When TiGeN2O in Cm, #8 ([001], [010] shear strain component = +1.5%) is calculated with revPBE, the hole mass (harmonic mean over directions) is 1.532 m_e.
When t-HfO2 (-1.5% equibiaxial strain in (110)) is calculated with DFT-PBE, the lowest optical phonon at the zone centre (negative if imaginary) is 75.91 cm⁻¹ and the mean electronic relative permittivity is 5.054. Experiment gives unstrained HfO2 (phase not stated) an electronic permittivity of 4 (refractive index squared).
When FeCoSi4 in R-3m is calculated with PET-OMat-S (machine-learned potential), the volume is 13 Å³/atom.
We ran DFT-PBEsol on Ba2TiSnO6 in P4/mmm, #123 (+1% equibiaxial strain in (001)) and found that its volume is 14 Å³/atom.
When YScTa2O8 in P2, #3 (under uniaxial strain of +0.8% in the [010] direction) is calculated with DFT-PBE (remark: doubtful), the hole mass (harmonic mean over directions) is 2.646 m_e.
When Ba2RuNbO6 in P4/mmm, #123 is calculated with MACE-MPA-0 (machine-learned potential), the bulk modulus is 155 GPa.
When antiperovskite Sc3BIn in Pm-3m is calculated with DFT-PBE, the lowest optical phonon at the zone centre (negative if imaginary) is 114.7 cm⁻¹.
When O3-NaRhO2 (+3% equibiaxial strain in (0001)) is calculated with DFT-PBEsol, the static dielectric constant is 11.
When BaZrO3 in I4/mcm, #140 (under uniaxial strain of -0.5% in the [001] direction) is calculated with rigid-ion Morse (force field) (remark: doubtful), the energy relative to the unstrained cell is 0.407 meV/atom and the uniaxial stress, positive in tension is -1.780 GPa.
We ran DFT (LDA) on CsBiF4 in R-3m, #166 (remark: doubtful) and found that its electron effective mass is 1.23 m_e.
When InGa3SeS3 in P3m1, #156 (-0.8% equibiaxial strain in (0001)) is calculated with GW (G₀W₀@PBE), the computed band gap is 2.2 eV.
When Pb5S3Te2 in R-3m, #166 is calculated with DFT-PBEsol, the volume is 29 Å³/atom.
When TiZn2 Laves phase is calculated with PW91, the computed band gap is 0.0 eV.
When HgZnSe2 in P3m1, #156 (under 0.5 GPa) is calculated with DFT-PBE, the computed band gap is 0.0 eV.
We ran SevenNet-l3i5 (machine-learned potential) on TaSi7C4Ge4 in P3m1, #156 and found that its shear modulus (Hill average) is 16.85 GPa, its Young's modulus (Hill average) is 48.22 GPa, its elastic constant C11 is 155.7 GPa, its elastic constant C12 is 83.23 GPa, its elastic constant C13 is 99.73 GPa and its elastic constant C33 is 173.6 GPa.
When Sr2GaNbO6 in P4/mmm, #123 is calculated with DFT (LDA), the electron effective mass is 0.39 m_e.
We ran PBE+U on Cd2FeGeO5 in P4/nmm and found that its formation energy is -1.7 eV/atom.
We ran DFT-PBEsol on Mg5CdO6 in Cm, #8 and found that its volume is 12 Å³/atom.
We ran DFT-PBE on BaPbSn2O6 in I-42m, #121 (+1.5% equibiaxial strain in (001)) and found that its energy relative to the unstrained cell is 4.306 meV/atom and its mean in-plane stress, positive in tension is 3.365 GPa.
When D022 TaAl3 is calculated with PBEsol+SOC, the formation energy is -0.3 eV/atom. Measurements on TaAl3 (I4/mmm) find a formation enthalpy of -26.1 kcal/mol (298 K).
When CoPd in Cmmm (-2% uniaxial strain along [001]) is calculated with EAM (force field), the volume is 13 Å³/atom.
We ran GFN1-xTB (tight binding) on Mo2S3Se in Pmm2, #25 (+3.6% equibiaxial strain in (010)) (remark: doubtful: it relaxed to a cell whose proportions differ from the given one's by over 8%) and found that its electron effective mass is 0.80 m_e.
When PdFe in Pm-3m, #221 is calculated with r2SCAN+rVV10 (remark: not the ground state), the density of states within about 0.2 eV of the Fermi level is 1.088 states/eV per atom, the mean Fermi velocity is 3.475 10⁵ m/s, the spin polarisation near the Fermi level is -72.86 % and the largest spin moment on one atom is 3.321 μB. In experiments on PdFe (P4/mmm), the ordered moment is 2.9 μB (for Fe, neutron diffraction).
When Hg2ZnSe2Te in Immm is calculated with WC, the formation energy is -0.2 eV/atom.
We ran DFT-r2SCAN on CaH2 in P42/mnm, #136 and found that its density is 1.482 g/cm³, its mean distance to the nearest neighbour is 2.241 Å, its lattice constant a is 5.081 Å, its lattice constant c is 3.654 Å and its shortest distance from Ca to another atom is 2.241 Å. Experiment gives CaH2 (Pnma) a density of 1.9 g/cm³ (298 K).
When HfTi2VO8 in P2, #3 (under biaxial strain of +1.6% in the (010) plane, other dimensions fixed) is calculated with DFT-HSE06, the largest spin moment on one atom is 0.784 μB.
When InGaScAlS6 in R3, #146 is calculated with DFT-PBEsol, the formation energy is -1.0 eV/atom.
When InS in Pnnm, #58 is calculated with GW (G₀W₀@PBE), the computed band gap is 2.3 eV. In experiments on InS (Pnnm), the band gap is 1.9 eV (single crystal, 300 K, optical measurements).
We ran DFT-PBEsol on a 2D sheet of Bi3SbS6 (remark: doubtful) and found that its ionization potential is 6.1 eV.
We ran PBE+D3(BJ) on 1T-HfS2 (-1% equibiaxial strain in (0001)) (remark: without LO-TO splitting) and found that its highest zone-center phonon is 339 cm-1. As measured, unstrained HfS2 (1T, P-3m1) has a highest zone-centre phonon of 340.2 cm⁻¹ (300 K, Raman scattering).
We ran DFT-HSE06 on w-AlN and found that its computed band gap is 5.4 eV. In experiments on AlN (P63mc), the band gap is 6.0 eV (hexagonal).
We ran DFT-PBEsol on PtCo2Ge6 in Immm and found that its volume is 16 Å³/atom.